First-principles data

formula	symmetry	case	method	remark	theoretical band gap [eV]	measured
rock-salt PbPo	-	-	HSE	without spin-orbit coupling	0.65	-
beta-Ca2SiO4	P2_1/c, No. 14	-	HSE	-	6.64	-
Sr3SnS4	Cmmm	-	HSE	-	2.70	-
Nb3Be2	P4/mbm, No. 127	-	r²SCAN	-	0.00	band gap 0 eV (tetragonal, a metal, no gap)
ordered Mg0.25Zn0.75Te	I-42m, No. 121	-	GW (G0W0 from HSE06)	-	2.99	Mg0.25Zn0.75Te (alloy, F-43m): band gap 2.4 eV (UV-vis-NIR transmittance)
GdZrF7	P2_1, No. 4	-	r2SCAN+rVV10	-	6.56	-
Nb2VSnH	Ama2, No. 40	-	r²SCAN	-	0.00	-
CuZn2GaTe4	I-42m	-	HSE06+D3	-	1.87	-
SrInF5	C2/c	-	DD-r2SCANH with spin-orbit coupling	-	9.92	-
Nb5Se8	C2/m, No. 12	-	r2SCAN+rVV10	-	0.00	-
YMn8Ga4	I-4m2, No. 119	-	r²SCAN	-	0.00	-
wurtzite ZnTe	-	-	G0W0 with spin-orbit coupling	-	2.34	ZnTe (P63mc): band gap 2.3 eV (nanostructure, micro-photoluminescence of single nanowires at room temperature)
hexagonal La2O3	P-3m1	-	r²SCAN	-	4.23	band gap 5.5 eV (optical edge)
Zn2Si2AsP3	C2, No. 5	-	GW (G0W0 from HSE06)	-	2.19	-
W3Fe	P4/mmm, No. 123	-	r²SCAN	-	0.00	-
Li2Fe(CO3)2	P2_1/c, No. 14	-	r²SCAN	-	1.39	-
TiMoGe	Pnma	-	r²SCAN	-	0.00	-
TeF4	P2_12_12_1, No. 19	-	HSE	-	5.88	-
Cd2MnTe3	P3m1, No. 156	-	HSE	-	2.00	-
wurtzite AlN	P6_3mc, No. 186	-	HSE	-	5.62	band gap 6.28 eV
MgBe2Te3	Cc, No. 9	-	G0W0 with spin-orbit coupling	-	3.09	-
SrZn2P2	P-3m1, No. 164	-	DD-r2SCANH with spin-orbit coupling	-	1.57	band gap 1.7 eV (powder, diffuse reflectance)
double perovskite Ba2ScSbO6	-	-	HSE	-	5.35	band gap 4.2 eV (powder, diffuse reflectance)
Ba2SnS4	P2_1/c, No. 14	-	HSE	-	3.06	-
LaAuO2	P6_3/mmc, No. 194	start: r²SCAN	GW (G0W0 from r2SCAN)	-	4.11	-
NiZnAl4	I4/mcm, No. 140	-	r²SCAN	-	0.00	-
CuPt-ordered Ga0.5Al0.5As	-	-	r²SCAN	-	1.34	-
BiGaSe3	P21/m	-	r2SCAN+rVV10	-	0.72	-
Hg3Se2S	Cc, No. 9	-	r2SCAN+rVV10	-	0.00	-
EuSnI4	P2_1, No. 4	-	HSE	-	2.74	-
NaGeBO4	I-4, No. 82	-	DD-RSH-CAM with spin-orbit coupling	-	9.16	-
MgSc6Si2Se14	P3	-	r²SCAN	-	1.68	-